Simulation summary

Calculations on Ge1 Mg1 Sm1 (I4/mmm, No. 139) with DFT-r2SCAN (remark: 4f moments left out) yield a net spin moment of 0.00 μ_B/atom.
With DFT-r2SCAN, we obtain for Ba5Ta8Te9 (Cmmm) a ρ of 7.92 g cm⁻³, an energy relative to competing phases of 41 meV atom⁻¹, a cohesive energy of 5.36 eV atom⁻¹ and a DOS at the Fermi level of 0.41 per eV per atom.
Measurements on CaSnO3 (R-3) find a band gap of 4.4 eV (powder, optical absorption). Calculations on ilmenite-type calcium metastannate with DFT-HSE06 yield a calculated bandgap of 4.80 eV.
Calculations on the (10-10) surface of NiAu2Tl3Bi3 (P-62m) (slab: large) with DFT-r2SCAN yield a H adsorption energy (r2SCAN) of 0.26 eV, an energy of adsorption of CO (r²SCAN meta-GGA) of -0.56 eV and a ΔE(H*) − ΔE(CO*) computed with r2SCAN of 0.81 eV.
With DFT-r2SCAN, we obtain for Al3 Fe1 Ta2 (P63/mmc, No. 194) a ρ of 9.32 g cm⁻³, an energy relative to competing phases of -40 meV atom⁻¹, a cohesive energy of 5.58 eV atom⁻¹ and a DOS at the Fermi level of 0.36 per eV per atom.
With DFT-r2SCAN, we obtain for Y2PtSi6 (Cmce) (elements: metals) a lowest antisite pair formation energy of 1.34 eV.
Calculations on the (120) As2 Ga1 In1 surface (Pna21, No. 33) with r2SCAN+rVV10 yield a surface energy γ of 0.66 J m⁻².
Calculations on the (001) Ag2 Os1 Pt2 Re1 surface (P2/m, No. 10) (sites: 2) with the study of adsorption in the RPA (on RPBE's orbitals and structures) yield an E_top − E_other for CO (RPA, most favorable other site) of -0.04 eV.